Formula; Space group; System; Method; Result; experiment
SnH₃Br; Pmn2₁, #31; -; GLLB-SC; theoretical lowest direct bandgap 6.371 eV; -
Ba2SnO2S2; P21/m; -; evGW0@r2SCAN; theoretical lowest direct bandgap 4.261 eV; -
PdSBr; C2/m; +1.5% biaxial strain in the (001) plane; r2SCAN+rVV10; theoretical lowest direct bandgap 1.034 eV; -
ordered Cs₂KSb₀.₅P₀.₅; P6̄m2, #187; -; hybrid DFT (HSE06); theoretical lowest direct bandgap 0.854 eV; -
La₄PdO₇; C2/m, #12; uniaxial strain ∥ [001]: +0.5%; hybrid DFT (HSE06); "theoretical lowest direct bandgap 2.595 eV; E(ε) − E(0) 0.103 meV/atom; uniaxial tensile stress (negative in compression) 0.590 GPa"; -
AlN; F-43m; -; GW (G₀W₀@HSE06); theoretical lowest direct bandgap 6.503 eV; AlN (F-43m): smallest direct gap = 5.93 eV (film, spectroscopic ellipsometry)
Sn₂Mg₃S₄Se; R3m, #160; -; EV93; theoretical lowest direct bandgap 0.839 eV; -
TeS2; P212121; -; r2SCAN50; theoretical lowest direct bandgap 3.852 eV; -